First-principles data

thortveitite-type Sc2Ge2O7 / SevenNet-l3i5 (machine-learned potential) / volume: 12.9 Å³ per atom
triclinic KScIn2I5Cl in P1, triclinic / DFT-PBEsol / volume: 40.2 Å³ per atom
CdS in C2 / Stillinger-Weber (force field) (remark: doubtful) / volume: 24.3 Å³ per atom [measured: CdS (F-43m): volume 24.81 Å³/atom (diffraction)]
tetragonal CdMg4S4Se in I-4m2, tetragonal, -1.5% biaxial strain in the (110) plane / DFT-PBEsol / volume: 23.4 Å³ per atom
monoclinic In3Se2S2 in C2/m, monoclinic, -3% biaxial strain in the (001) plane / PET-OMat-S (machine-learned potential) / volume: 23.9 Å³ per atom
Rh2Ni3 in Immm, -1.5% biaxial strain in the (100) plane / DFT-PBEsol / volume: 11.5 Å³ per atom
orthorhombic N in Immm, orthorhombic, at 6 GPa / rev-vdW-DF2 / volume: 13.4 Å³ per atom
Pt6SiGe3 in C2/m, +1.6% uniaxial strain along [100] / DFT-PBEsol / volume: 15.7 Å³ per atom
rhombohedral Mo3AsP2 in R32, rhombohedral / TM / volume: 14.8 Å³ per atom
rhombohedral MgCdO2 in R-3m, rhombohedral / hybrid DFT (HSE06) / volume: 11.2 Å³ per atom
trigonal TaNb3C2P2 in P3m1, trigonal / mBEEF / volume: 13.3 Å³ per atom
monoclinic Au2HgSiSSe3 in Cm, monoclinic / WC (remark: doubtful: it relaxed to a cell whose proportions differ from the given one's by over 8%) / volume: 22.8 Å³ per atom
rhombohedral NbN in R3m, rhombohedral / optB88-vdW / volume: 10.9 Å³ per atom [measured: NbN (Fm-3m): volume 10.47 Å³/atom (diffraction)]
monoclinic PbSn5S6 in C2/m, monoclinic / PBE0 / volume: 24.7 Å³ per atom
CF4 phase II / PET-OMAD-S+D3(BJ) (machine-learned potential) / volume: 14.8 Å³ per atom [measured: volume 13.32 Å³/atom (diffraction)]
tetragonal HfRuVSi2 in I-4m2, tetragonal / HISS (remark: doubtful) / volume: 15.2 Å³ per atom